{"formula": "CrIr₃", "sg": "Pm3̄m, #221", "case": "+3% uniaxial strain along [111], other dimensions held", "xc": "PBEsol+DMFT", "theoretical band gap [eV]": 0.00}
{"formula": "AlMg₂NbO₆", "sg": "R3, #146", "xc": "HSE06 hybrid DFT", "formation enthalpy [eV atom⁻¹]": -2.87}
{"formula": "Ba₄ISbTe₂", "sg": "I4/mmm, #139", "xc": "MS-PBEl", "formation enthalpy [eV atom⁻¹]": -1.70}
{"formula": "Br₄In₂NaRb", "sg": "P2/m, #10", "xc": "GGA-PBEsol", "one-third of the trace of the high-frequency dielectric tensor": 3.994, "directionally averaged long-wavelength refractive index": 1.999}
{"formula": "BHg₂LiSe₄", "sg": "I4̄, #82", "xc": "r2SCAN meta-GGA", "remark": "doubtful", "static ε_r": 17.0}
{"formula": "BiRbS₂", "sg": "R3̄m, #166", "xc": "PET-OMat-S (machine-learned potential)", "V/N [A^3/atom]": 29.4}
{"formula": "AlCuNbRu", "sg": "F4̄3m, #216", "xc": "PET-OMAD-S (machine-learned potential)", "compression modulus [GPa]": 180}
{"formula": "LaPdPb", "sg": "P63mc", "xc": "rev-vdW-DF2", "formation enthalpy [eV atom⁻¹]": -0.63}
{"formula": "MgCdZn2S4", "sg": "P-42m", "case": "-1% biaxial strain in the (001) plane", "xc": "HSE06 hybrid DFT", "minimum optical phonon frequency ω_min at the Γ point (imaginary modes negative) [1/cm]": 72.24}
{"formula": "Fe₂PSiY", "sg": "I4mm, #107", "xc": "HISS", "remark": "without LO-TO splitting", "maximum zone-center phonon frequency (no LO-TO splitting) [1/cm]": 457}
{"formula": "CGe₁₁", "sg": "P3m1, #156", "xc": "HSEsol", "theoretical band gap [eV]": 0.00}
{"formula": "Ba₂RuS₆Sr", "sg": "I4/m, #87", "xc": "GGA-PBEsol", "formation enthalpy [eV atom⁻¹]": -1.23}
{"formula": "half-Heusler yttrium platinum antimonide", "case": "-1.5% uniaxial strain along [111]", "xc": "r2SCAN meta-GGA", "E(ε) − E(0) [meV per atom]": 2.369, "tension-positive uniaxial stress [GPa]": -2.140}
{"formula": "TiNi (nitinol)", "sg": "Pmma, #51", "case": "on the lattice of TiPd", "xc": "SevenNet-l3i5 (machine-learned potential)", "remark": "without LO-TO splitting", "maximum zone-center phonon frequency (no LO-TO splitting) [1/cm]": 157}
{"formula": "anti-Ruddlesden–Popper Bi₂Ca₄O", "case": "+4.5% shear strain between [100] and [001]", "xc": "r2SCAN meta-GGA", "static ε_r": 34.0}
{"formula": "IrCuAl2", "sg": "Fm-3m", "xc": "HSE06 hybrid DFT", "elastic stiffness c44 [GPa]": 111.5, "Hill-averaged Poisson ratio": 0.358}
{"formula": "NiRh2Ga3", "sg": "P4/mmm", "xc": "MS1", "V/N [A^3/atom]": 12.9}
{"formula": "TaNbAsP", "sg": "Imm2", "xc": "r²SCAN-L", "theoretical band gap [eV]": 0.00}
{"formula": "Ga₂MgN₄Sn", "sg": "I4̄2m, #121", "xc": "GGA-PBEsol", "V/N [A^3/atom]": 12.6}
{"formula": "ε-Cu₃Sn", "sg": "Pmmn, #59", "case": "+1.6% biaxial strain in the (001) plane", "xc": "HSE06 hybrid DFT", "remark": "without LO-TO splitting", "maximum zone-center phonon frequency (no LO-TO splitting) [1/cm]": 195}
{"formula": "CoPdTi₄", "sg": "Cmmm, #65", "xc": "HSE06 hybrid DFT", "theoretical band gap [eV]": 0.00}
{"formula": "Cd₂KMg₂P₃", "sg": "R3̄m, #166", "case": "on the lattice of KMg2Cd2As3", "xc": "PET-OMat-S (machine-learned potential)", "remark": "without LO-TO splitting", "maximum zone-center phonon frequency (no LO-TO splitting) [1/cm]": 359}
{"formula": "V2Al3", "sg": "C2/m", "case": "-2% uniaxial strain along [001]", "xc": "GGA-PBEsol", "electronic DOS in a window of about ±0.2 eV centered on the Fermi energy [states/eV per atom]": 0.398, "E(ε) − E(0) [meV per atom]": 3.159, "tension-positive uniaxial stress [GPa]": -3.415}
{"formula": "HgSSe₃Zn₃", "sg": "Cm, #8", "xc": "PET-OMat-S (machine-learned potential)", "compression modulus [GPa]": 54}
{"formula": "GeSe (germanium selenide)", "sg": "Pmn2₁, #31", "xc": "rVV10", "remark": "without LO-TO splitting", "maximum zone-center phonon frequency (no LO-TO splitting) [1/cm]": 160, "lab value": "GeSe (gamma, hexagonal layered, P63mc): highest zone-centre phonon 269 cm⁻¹ (Raman spectroscopy)"}
{"formula": "Hf₃Se₆SnTe₂", "sg": "P2/m, #10", "xc": "r²SCAN+D3(BJ)", "minimum optical phonon frequency ω_min at the Γ point (imaginary modes negative) [1/cm]": 16.62}
{"formula": "MgGeN₂ (magnesium germanium nitride)", "sg": "Cm, #8", "xc": "r²SCAN0", "theoretical band gap [eV]": 3.78, "lab value": "MgGeN2 (Pna21): band gap 4.28 eV (film, optical transmittance)"}
{"formula": "CuAlS₂ (copper aluminum disulfide)", "sg": "P4₂/m, #84", "xc": "r²SCAN+D4", "one-third of the trace of the high-frequency dielectric tensor": 4.412, "directionally averaged long-wavelength refractive index": 2.100, "signed birefringence (n_ε − n_ω)": 0.105, "lab value": "CuAlS2 (chalcopyrite, I-42d): refractive index 2.4"}
{"formula": "Mg₃S₂Se₂Te₂Zn₃", "sg": "C2, #5", "xc": "GGA-PBEsol", "remark": "doubtful", "hole effective mass (harmonic mean over directions) [m_e]": 0.359}
{"formula": "BaBr₄Cl₄Sr₃", "sg": "I4mm, #107", "xc": "SG4", "remark": "doubtful: it includes the strain energy of another functional's geometry", "formation enthalpy [eV atom⁻¹]": -2.31}
{"formula": "Co₂NbZn", "sg": "Fm3̄m, #225", "case": "+2.4% biaxial strain in the (001) plane, other dimensions held", "xc": "r2SCAN meta-GGA", "average nearest-neighbor distance ⟨d_NN⟩ [angstrom]": 2.589, "smallest first-neighbour distance of zinc [angstrom]": 2.589, "longest Zn bond length in the first coordination shell [angstrom]": 2.589}
{"formula": "MgIn₂Se₄ (magnesium indium selenide)", "sg": "I422, #97", "xc": "HSE06 hybrid DFT", "theoretical smallest direct gap [eV]": 0.696}